compound	space group	system	functional	remark	result	experiment
Zr2HfTiO8	P1, #1	-	LDA	-	excess enthalpy over a mechanical mixture of Pc ZrTiO4 and Pc ZrHfO4 11.95 meV per atom	-
SrSi2	P-3m1, #164	(11-20) face, d_slab = 9.9 Å	PET-OMAD-S (machine-learned potential)	-	surface energy per unit area 0.65 J/m2	-
SrCaF4	R-3m	(11-20) surface, 5.9 Å film	HSE06@PBE	-	ionization energy 8.15 eV	-
WC	Fm-3m	-	r2SCAN	-	mean atomic volume 10.4 Å³ per atom	WC (P-6m2): volume = 10.38 Å³/atom (diffraction)
ZrNbO4	P-4m2, #115	-	LDA	doubtful	mean density of states in a window of roughly ±0.4 eV centred on EF 0.505 states/eV per atom	-
Zn2C	P42/mnm, #136	(0 0 1) face, d_slab = 8.2 Å	r2SCAN	-	mean density of states in a window of roughly ±0.2 eV centred on EF 0.205 states/eV per atom	-
pyrite-type PdSe2	-	Au(Pd) defect, 1 in every 8 substituted	r2SCAN	-	mean density of states in a window of roughly ±0.4 eV centred on EF 0.541 states/eV per atom	-
2H-MoSe2	P63/mmc	Ta substituting for Mo, under +3.6% of biaxial strain in the (0001) plane, 1 in 8	HSE06	-	computed maximum gap around the Fermi energy 0.729 eV; computed energy gap between occupied and unoccupied states 0.000 eV	undoped MoSe2 (layer-type, P63/mmc): band gap = 1.1 eV
TaNbC2	P-6m2, #187	B(i) (q = 0) defect, 48-atom supercell	PBE	-	mean density of states in a window of roughly ±0.4 eV centred on EF 0.352 states/eV per atom	-
KNi2Se2	I4/mmm	neutral Ni vacancy, 25-atom cell, from the pure elements	AM05	doubtful: it includes the strain energy of another functional's geometry	defect formation enthalpy ΔHf 0.36 eV	-
Ag2Cd	Immm, #71	-	vdW-DF-cx	-	mean density of states in a window of roughly ±0.2 eV centred on EF 0.303 states/eV per atom	-
thortveitite (Sc2Si2O7)	C2/m, #12	(1 1 0) face, d_slab = 5.1 Å	SevenNet-0 (machine-learned potential)	-	surface energy per unit area 0.95 J/m2	-
Mg6CdFeO8	P4/mmm	-	PBEsol	doubtful	mean density of states in a window of roughly ±0.4 eV centred on EF 0.199 states/eV per atom; DOS spin polarization near EF -93.78 %	-
HfZrTi2N4	R-3m	-	PBE	-	cell length a 3.134 Å; c-axis lattice parameter 30.46 Å	-
monoclinic ZrO2	P21/c	(010) surface, 7.9 Å film	RPBE	-	computed minimum direct energy gap 2.332 eV	bulk ZrO2 (monoclinic, P21/c): smallest direct gap = 5.3 eV (electron energy loss spectroscopy)
CdInGaSe4	P222, #16	-	PBEsol	-	polycrystalline longitudinal elastic wave velocity vl 3.337 km s⁻¹; aggregate shear-wave velocity VS 1.787 km s⁻¹; ΘD (elastic) 198.4 K	-
cubic spinel ZnIn2O4	-	-	r2SCAN+D4	-	formation enthalpy -1.80 eV per atom	-
Ta2NbN3	P-6	Bi substituting for Ta (3-fold site), 8.33% Bi	PBE	-	cell length a 5.283 Å; c-axis lattice parameter 2.918 Å; avg. dopant–NN distance (3 neighbors) 2.288 Å; per-atom volume change ΔV/V0 1.812 %	-
MnFe3Pt5Ni7	P2, #3	-	PBEsol	-	formation enthalpy -0.16 eV per atom	-
Ga2Al3P4As	R3m	-	PBE	-	average electron effective mass 0.37 m0	-
ZrTiSe3Te	Pm, #6	two-dimensional (2D) nanosheet, 1 monolayer	PBE+D3(BJ)	doubtful: differences from other cells or methods may come from unequal k-meshes, smearings or other settings	mean density of states in a window of roughly ±0.2 eV centred on EF 0.254 states/eV per atom	-
TiBr3Cl	C2, #5	-	MACE-MPA-0 (machine-learned potential)	doubtful: it includes the strain energy of another functional's geometry	formation enthalpy -1.43 eV per atom	-
Mo2STe3	P3m1, #156	Fe(Mo) defect (next to 3 S and 3 Te), 12.5% Fe doping	rev-vdW-DF2	doubtful: the moment doesn't fit the electron count, so bands are partly filled on this k-mesh	total spin moment ms of the cell 2.126 Bohr magnetons; highest spin magnetic moment among all atomic sites 1.982 Bohr magnetons	-
MnSb	-	(10-10) film, about 10 Å thick	PBEsol	-	net spin moment 1.53 μB/atom	-
HfWNi4	C2/m, #12	(1 0 0) face, d_slab = 11.7 Å	PBE	doubtful: it includes the strain energy of another functional's geometry	surface energy per unit area 2.60 J/m2	-
Mg3SSe2	I-4m2, #119	-	HSE06@PBE	-	computed bandgap energy 3.74 eV	-
beta-LiAl	Fd-3m	(110) surface, 11.2 Å film	PET-OMat-S (machine-learned potential)	-	surface energy per unit area 0.72 J/m2	-
scheelite-type ZrSiO4	-	(0 0 1) face, d_slab = 8.0 Å	PBE	-	surface energy per unit area 0.84 J/m2	-
TlBiSeTe	R3m, #160	(11-20) face, d_slab = 6.5 Å	PBEsol	-	electron affinity 4.17 eV	-
Cd6Te5Se	P31m	(10-10) surface, 20.8 Å film	PBE	-	surface energy per unit area 0.17 J/m2	-
AlGa3AsP3	R3m	-	GFN1-xTB (tight binding)	-	mean atomic volume 22.4 Å³ per atom	-
Sc2InGaN4	P2/m, #10	Sn(Ga) defect, 1 in every 4 substituted	PBE	-	cell length a 5.504 Å; b 3.233 Å; c-axis lattice parameter 5.585 Å; avg. dopant–NN distance (6 neighbors) 2.266 Å; per-atom volume change ΔV/V0 1.763 %	-